Calculated properties

With PBE+U, we obtain for Ge1 Hf1 O8 Ti2 (No. 44) a computed smallest direct gap of 1.708 eV.
Calculations on strontium titanium oxide (No. 194) with B3LYP yield a computed smallest direct gap of 3.540 eV. Experiment gives SrTiO3 (cubic perovskite, Pm-3m) a smallest direct gap of 3.77 eV (single crystal, 300 K, spectroscopic ellipsometry).
With DFT (PBE), we obtain for Pb1 Te2 Zn1 (No. 140) (at 4 GPa) (remark: doubtful: the gap is so narrow that the bands may be crossed or inverted) a computed smallest direct gap of 0.106 eV.
With HSE06 hybrid DFT, we obtain for Ba2 O6 Pb1 Ti1 (No. 123) a computed smallest direct gap of 2.476 eV.
Calculations on cubic PbTiO3 (Pm-3m) with WC yield a computed smallest direct gap of 1.631 eV.
Calculations on Si5GeN8 (Pm) (+1.5% uniaxial strain along [100]) with DFT (PBEsol) yield a computed smallest direct gap of 4.119 eV.
With GW (G0W0 from PBEsol), we obtain for ordered GaP0.75As0.25 (No. 38) (at 6 GPa) a computed smallest direct gap of 1.887 eV.
Calculations on Cd1 S6 Zn5 (No. 156) ((0001) plane strained biaxially by +3%) with PBEsol+D3 yield a computed smallest direct gap of 1.575 eV.
With BLYP, we obtain for Al3PAsSb (Imm2) a computed smallest direct gap of 1.091 eV.
With LDA (VWN), we obtain for Pb4 S1 Se2 Te1 (No. 12) (+2% [010] uniaxial strain, lateral dimensions fixed) a computed smallest direct gap of 0.337 eV.
With r2SCAN+rVV10, we obtain for Al2 N4 Sc1 Y1 (No. 25) a computed smallest direct gap of 1.345 eV.
With GW (G0W0 from PBE), we obtain for titania (No. 137) (with the lattice vectors of HfO2) a computed smallest direct gap of 3.197 eV. In experiments on unstrained TiO2 (anatase, I41/amd), the smallest direct gap is 3.5 eV.
With HSE06@PBE, we obtain for Ba2 Bi2 Zn1 (No. 72) a computed smallest direct gap of 0.766 eV.
With PBE+D3, we obtain for cuprite (dicopper oxide) a computed smallest direct gap of 0.560 eV. In the lab, it shows a band gap of 2.2 eV (direct).
With HSE06@PBE, we obtain for YTaO4 (P-4m2) a computed smallest direct gap of 4.692 eV. Experimentally, YTaO4 (C2/c) has a band gap of 5.0 eV (transmittance).
With DFT (PBEsol), we obtain for O6 Pb4 Pt1 (No. 167) a computed smallest direct gap of 0.300 eV.
Calculations on GaInO3 (P63/mmc) (on the lattice of ScInO3) with GW (G0W0 from PBEsol) yield a computed smallest direct gap of 1.605 eV. In the lab, unstrained GaInO3 (β-Ga2O3 type, C2/m) shows a band gap of 3.3 eV (approximate).
With revPBE, we obtain for barium antimonate (No. 162) (with the lattice vectors of SrSb2O6) a computed smallest direct gap of 3.181 eV.
Calculations on O2 Sn1 Zn1 (No. 99) with r2SCAN+rVV10 yield a computed smallest direct gap of 2.035 eV.
With DFT (PBEsol), we obtain for Hf1 O8 Ti1 Zr2 (No. 6) ((001) plane strained biaxially by -3%) a computed smallest direct gap of 3.793 eV.
With B3LYP, we obtain for Pt1 S2 Se2 Ti1 (No. 10) (with the lattice vectors of HfPtS2Se2) a computed smallest direct gap of 1.390 eV.
With DFT (PBEsol), we obtain for CdPb2Se2Te (Imm2) (remark: doubtful: the gap is so narrow that the bands may be crossed or inverted) a computed smallest direct gap of 0.844 eV.
Calculations on B1 barium telluride with GW (G0W0 from PBE) yield a computed smallest direct gap of 3.093 eV.
With DFT-LDA, we obtain for a freestanding sheet of Bi1 Ge1 Sb1 Te4 a computed smallest direct gap of 0.934 eV.